NpPS4 (I41/acd): calculated and measured properties

Volume. Calculations give 24.22 Å³/atom with r2SCAN meta-GGA. Experiment gives 23.61 Å³/atom (296 K, diffraction).